| Compound | Symmetry | Case | Theory | Remark | Work function Φ [eV] | experimental value |
|---|---|---|---|---|---|---|
| CeB6 | Pm-3m | (111) surface, 7.1 Å film | r²SCAN | doubtful | 4.33 | work function = 2.71 eV (single crystal, (111) face, thermionic emission) |
| ordered Ta$_{0.5}$Nb$_{0.5}$C(110) | P4/mmm, no. 123 | 8.9-Å-thick slab | RPBE | - | 3.25 | - |
| Nb$_{2}$C(10$\bar{1}$0) | P$\bar{3}$m1, no. 164 | 13.6-Å-thick slab | GGA-PBEsol | - | 3.30 | - |
| VSe2 | P-3m1 | sheet, 1 layer | PBE+D3(BJ) | not the ground state | 4.96 | VSe2 (P-3m1): work function = 5 eV (film, 1 layer, 300 K, synchrotron photoemission) |